DFT results

carbon (Fd3̄m), pressure: 3 GPa by GGA-PBE → volume per atom 5.7 A^3/atom [expt.: C (Fd-3m) at ambient pressure: volume = 5.67 Å³/atom (303 K, diffraction)]
chalcopyrite silver indium sulfide by GGA-PBE → volume per atom 25.2 A^3/atom [expt.: volume = 24.16 Å³/atom (diffraction)]
CaCd2As2 (P-3m1) by PET-MAD-S 1.6 (machine-learned potential) → volume per atom 24.2 A^3/atom [expt.: volume = 23.99 Å³/atom (diffraction)]
Ta₂ZrC₃ (I4/mmm) by LDA → volume per atom 11.3 A^3/atom
RhPtRuAl₃ (P4mm) by GGA-PBE → volume per atom 13.9 A^3/atom
RuO2 (P42/mnm), +2% biaxial strain in the (001) plane by r²SCAN → volume per atom 10.7 A^3/atom [expt.: unstrained RuO2 (P42/mnm): volume = 10.45 Å³/atom (diffraction)]
calcium chloride (Fm3̄m) by RPBE → volume per atom 27.0 A^3/atom [expt.: CaCl2 (Pnnm): volume = 28.09 Å³/atom (diffraction)]
gallium antimonide by r2SCAN+D4 → volume per atom 28.5 A^3/atom
NaNCO (R3m), biaxial ε_∥ = -1.2%, (0001) plane by r²SCAN → volume per atom 13.5 A^3/atom [expt.: unstrained NaNCO (R3m): volume = 13.93 Å³/atom (diffraction)]
NaInSe₂ (R3̄m), biaxial ε_∥ = +2.4%, (0001) plane by GGA-PBEsol → volume per atom 24.4 A^3/atom [expt.: unstrained NaInSe2 (R-3m): volume = 23.79 Å³/atom (diffraction)]
antiperovskite Sr₃NSb (Pm3̄m) by GGA-PBEsol → volume per atom 27.0 A^3/atom
CsCl-type ruthenium monosilicide (Pm3̄m) by CHGNet 0.3.0 (machine-learned potential) → volume per atom 12.7 A^3/atom